Computed values

In2Te3 (space group Cmc2_1, No. 36) | HSE12 | computed lowest direct band-gap energy E_dir 1.212 eV [expt.: In2Te3 (F-43m): smallest direct gap 1.14 eV (298 K)]
IrNi5 (space group P-62m), +0.75% biaxial strain in the (0001) plane | LDA | electronic density of states near the Fermi level (within about 0.2 eV) 1.713 states/eV per atom | spin polarisation in the vicinity of the Fermi level -43.66 % | max. atomic spin moment ms 0.666 μ_B | magnetocrystalline anisotropy energy (positive for an easy axis) 0.520 meV atom⁻¹ | MCA energy density (+ easy axis, − easy plane) 7.658 MJ/m³ | orbital moment m_orb of the most strongly magnetic element 0.002 μ_B
Cs2TeO2F4 (space group I4/mmm, No. 139) | HLE16 | relative permittivity εr (electronic contribution, averaged over directions) 1.967 | orientationally averaged refractive index in the long-wavelength limit 1.403 | birefringence (ne − no) 0.038
W2ZnC (space group R-3m, No. 166) | PBEsol | formation energy from the elements 0.2 eV per atom
C6H3Cl3 (space group C2/c, No. 15), (001) biaxial strain, ε = -2.4% | rVV10 (remark: doubtful) | conduction-band effective mass 2.72 m_0
SrRhO6I (space group P312) | HSE06 (remark: doubtful: two programs disagree under PBEsol) | computed E_gap 3.7 eV
half-Heusler NiMnSb | PET-OMat-S (machine-learned potential) | volume per atom 17 Å^3/atom [expt.: volume 17.16 Å³/atom (diffraction)]
CdZn2BiSb (space group P-3m1, No. 164), (0001) biaxial strain, ε = -0.5% | N12 | electronic density of states near the Fermi level (within about 0.2 eV) 0.344 states/eV per atom | strain-induced change in total energy 0.459 meV atom⁻¹ | ⟨σ∥⟩ (tension positive) -0.424 GPa